DFT results

Formula; Space group; Case; Method; Remark; Result; experiment
ordered Si0.5Ge0.5; Pnma, no. 62; N_Ge, 1 of 16 replaced; DFT-PBE; doubtful; substitution energy 1.50 eV; -
ordered In0.5Ga0.5S; R3m, no. 160; 2D form, N = 2 layers; SevenNet-l3i5+D3(BJ) (machine-learned potential); -; cleavage energy 0.27 J/m2; -
cubic ZrCaO3; -; Nb_Zr, doped with 25% niobium; PW91; doubtful; "net spin moment of the cell 0.000 μB; largest spin moment on one atom 0.000 μB"; -
AlTi(11-20); P-6m2, no. 187; 5.7 Å thin film; DFT-PBEsol; -; work function 3.50 eV; -
Zr3Si3N8; R3, no. 146; S_N (next to 3 Zr), doped with 6.25% sulfur; DFT-PBEsol; doubtful: the moment doesn't fit the electron count, so bands are partly filled on this k-mesh; "calculated widest gap near the Fermi level 1.959 eV; calculated gap between filled and empty levels 0.000 eV"; -
PtSe2; -; neutral V_Se in a sheet, Se-rich case, periodic cell with 36 atoms; DFT (LDA); doubtful: it includes the strain energy of another functional's geometry; formation energy 2.46 eV; -
diopside (MgCaSi2O6); -; Cu_Mg, 1 of 4 replaced; DFT-PBEsol; -; "net spin moment of the cell 1 μB; largest spin moment on one atom 0.658 μB"; -
WTiGe2Si2(1 0 0); C2, no. 5; 8.3 Å thin film; DFT (r2SCAN); -; density of states within about 0.2 eV of the Fermi level 0.502 states/eV per atom; -
WNbTe4; P-6m2, no. 187; neutral Nb_i, simulation box of 24 atoms; DFT (LDA); -; density of states within about 0.4 eV of the Fermi level 0.500 states/eV per atom; -
Ag3CsS2(1 0 0); C2/m, no. 12; 21.9 Å thin film; DFT-PBEsol; -; surface energy 0.48 J/m2; -
Si5Ge2CSn2; Imm2, no. 44; -; DFT (r2SCAN); doubtful: it includes the strain energy of another functional's geometry; formation energy 0.32 eV/atom; -
RhO2; P42/mnm; (001) surface, 7.7 Å film; PBE+rVV10L; doubtful: it includes the strain energy of another functional's geometry; surface energy 2.30 J/m2; -
GeZrO4(0 1 0); Cmmm, no. 65; 13.4 Å thin film; HSE06@PBE; -; ionization energy 8.66 eV; -
Cu4Ni; R-3m, no. 166; -; MACE-MPA-0 (machine-learned potential); -; formation energy 0.00 eV/atom; -
ordered Sn0.25Ge0.75(11-20); P3m1, no. 156; film thickness: 6.2 Å, termination: H; DFT-PBEsol; -; ionization energy 4.94 eV; -
ordered GeS0.5Se0.5; Pmc21, no. 26; 2D form, N = 2 layers; HSE06@PBE; doubtful; electron affinity 3.23 eV; -
ordered Hg0.5Zn0.5Se; P63mc, no. 186; -; DFT-PBEsol; -; "lattice constant a 4.146 Å; lattice constant c 13.71 Å; density 6.898 g/cm³; mean distance to the nearest neighbour 2.496 Å; shortest distance between two atoms 2.429 Å"; -
Heusler InAg2Li; -; Mg_Ag, 1 of 16 replaced; DFT-PBE; -; density of states within about 0.4 eV of the Fermi level 0.291 states/eV per atom; -
Cu2As(1 0 0); P4/nmm, no. 129; 7.5 Å thin film; DFT-PBEsol; -; surface energy 1.04 J/m2; -
rutile CoF2; -; -; RPBE; -; largest spin moment on one atom 2.646 μB; ordered moment 2.57 μB (rutile, powder, for Co, neutron diffraction)
CuNiRu(1 1 0); I4mm, no. 107; 7.3 Å thin film; DFT-PBE; -; surface energy 2.18 J/m2; -
MgZnSe2; R3m; (11-20) surface, 6.1 Å film; hybrid DFT (HSE06); -; ionization energy 6.42 eV; -
Al6NP2As3; Cm, no. 8; -; DFT (r2SCAN); -; formation energy -0.66 eV/atom; -
4H-Ag(0001); P63/mmc, no. 194; 16.3 Å thin film; MACE-MPA-0 (machine-learned potential); -; surface energy 0.70 J/m2; Ag (Fm-3m): mean surface energy 1.14 J/m² (crystal-vapor)
Sb2Te3; R-3m, no. 166; neutral V_Sb, Te-rich case, periodic cell with 35 atoms; SevenNet-0+D3(BJ) (machine-learned potential); -; formation energy 0.69 eV; -
MoNb3S8; R3m, no. 160; 2D form, 1 layer thick; DFT-PBEsol; -; density of states within about 0.2 eV of the Fermi level 0.656 states/eV per atom; -
ordered Zr0.5Ti0.5Si2; Amm2, no. 38; neutral V_Si (site 4 of 4), simulation box of 54 atoms; DFT (r2SCAN); -; density of states within about 0.4 eV of the Fermi level 0.254 states/eV per atom; -
AuPt; P-6m2, no. 187; Cu_Au, 1 of 18 replaced; DFT-PBEsol; -; "lattice constant a 2.772 Å; lattice constant c 4.768 Å; mean distance from the doped site to its 12 nearest neighbours 2.783 Å; change in volume per atom -0.869 %"; -
NbS2I2; -; Te_I in a sheet, doped with 8.33% tellurium; DFT-PBEsol; -; "net spin moment of the cell 1 μB; largest spin moment on one atom 0.300 μB"; -
CoAuSi2; Pmn21; -; DFT-PBE; -; "lattice constant a 3.525 Å; lattice constant b 5.476 Å; lattice constant c 5.926 Å; density 9.060 g/cm³; mean distance to the nearest neighbour 2.354 Å; shortest distance between two atoms 2.322 Å"; -
TiCuAl3; P3m1; (11-20) surface, 8.3 Å film; DFT-PBEsol; -; surface energy 1.46 J/m2; -
Mo2TiWTe8; Cm, no. 8; neutral W_i, simulation box of 24 atoms; rVV10; -; largest shift of a host atom 0.752 Å; -